Simulation summary

| compound | space group | case | theory | volume [Å³/atom] | experiment |
|---|---|---|---|---|---|
| ScHfIr2 | Fm-3m, no. 225 | - | DFT-PBEsol | 17 | - |
| Ga2S2Te | I4_1md, no. 109 | - | optPBE-vdW | 27 | - |
| Mg2SrS3 | P-3m1, no. 164 | - | DFT (LDA) | 20 | - |
| LiO | P42/mnm | -1.6% uniaxial strain along [100] | hybrid DFT (HSE06) | 10 | unstrained LiO (P63/mmc): volume 8.47 Å³/atom (diffraction) |
| BaSrSnGe | Amm2, no. 38 | - | DFT (LDA) | 32 | - |
| Pd4Zn2InSn | P4/mmm, no. 123 | - | DFT (r2SCAN) | 16 | - |
| BaLaZn2Si2 | P-3m1, no. 164 | ε_biax = -1% in the (0001) plane | DFT (r2SCAN) | 24 | - |
| PdSnF6 | R-3m, no. 166 | - | PET-MAD-S 1.6 (machine-learned potential) | 13 | - |
| Ti3Si3Mo2Ru4 | I4/mmm, no. 139 | - | DFT-PBEsol | 14 | - |
| BSi2As | I-42d, no. 122 | - | DFT (r2SCAN) | 16 | - |
| Zr2TaN3 | Immm, no. 71 | - | HISS | 11 | - |
| strontium hafnium oxide | R-3c, no. 167 | - | LAK | 14 | - |